tetragonal GdNaO2 (I41/amd, tetragonal), +3% isotropic strain within the (001) plane; DFT (r2SCAN); maximum atom-resolved spin moment: 6.861 Bohr magnetons
pyrophanite (TiMnO3) (R-3, rhombohedral), under uniaxial strain of -1% in the [0001] direction; PW91; maximum atom-resolved spin moment: 4.208 Bohr magnetons; vs measured: unstrained TiMnO3 (R-3): ordered moment = 4.529 μB (for Mn, 5 K, neutron powder diffraction)
trigonal MnLi2N2 (P-3m1, trigonal), under uniaxial strain of +0.75% in the [1-100] direction; LAK; maximum atom-resolved spin moment: 3.109 Bohr magnetons; strain energy per atom: 0.382 meV atom⁻¹; longitudinal stress in uniaxial tension (+) or compression (−): 2.255 GPa
tetragonal MnLaLiO4 (P4/nmm, tetragonal); DFT (r2SCAN); maximum atom-resolved spin moment: 2.820 Bohr magnetons
orthorhombic CrSO4 (Pnma, orthorhombic); PBE+U; maximum atom-resolved spin moment: 3.780 Bohr magnetons
monoclinic Zn3FeSi2O8 (P21/c, monoclinic); PBE+U; maximum atom-resolved spin moment: 3.750 Bohr magnetons
hexagonal Hg2Pr (P6/mmm, hexagonal); DFT-LDA (remark: not the ground state); maximum atom-resolved spin moment: 2.290 Bohr magnetons
rhombohedral HgCr7O12 (R-3, rhombohedral); PBE+U; maximum atom-resolved spin moment: 2.980 Bohr magnetons
monoclinic Mn3LiCsO6 (C2, monoclinic); DFT (PBEsol); maximum atom-resolved spin moment: 3.415 Bohr magnetons
monoclinic MnPS3 (C2/m, monoclinic); rev-vdW-DF2; maximum atom-resolved spin moment: 4.156 Bohr magnetons; vs measured: ordered moment = 4.43 μB (for Mn, by neutron diffraction)
orthorhombic MnMgF4 (Cmmm, orthorhombic), under uniaxial strain of +1% in the [010] direction; hybrid DFT (HSE06); maximum atom-resolved spin moment: 4.650 Bohr magnetons
tetragonal CoF2 (P42/mnm, tetragonal); DFT (PBEsol); maximum atom-resolved spin moment: 2.490 Bohr magnetons; G_H: 21.96 GPa; Young's modulus E in the Hill approximation: 62.10 GPa; ν_VRH: 0.414; polycrystalline longitudinal sound velocity: 5.639 km s⁻¹; polycrystalline transverse sound velocity: 2.163 km s⁻¹; vs measured: ordered moment = 2.57 μB (rutile, powder, for Co, neutron diffraction), shear modulus = 37.71 GPa (rutile, 298 K, Hill average from single-crystal elastic constants, ultrasonic pulse), Poisson's ratio = 0.347 (rutile, 298 K, Hill average from single-crystal elastic constants, ultrasonic pulse), longitudinal speed of sound = 5.438 km/s (rutile, 298 K, isotropic Hill average from single-crystal elastic constants, resonance), transverse speed of sound = 2.866 km/s (rutile, 298 K, isotropic Hill average from single-crystal elastic constants, ultrasonic pulse)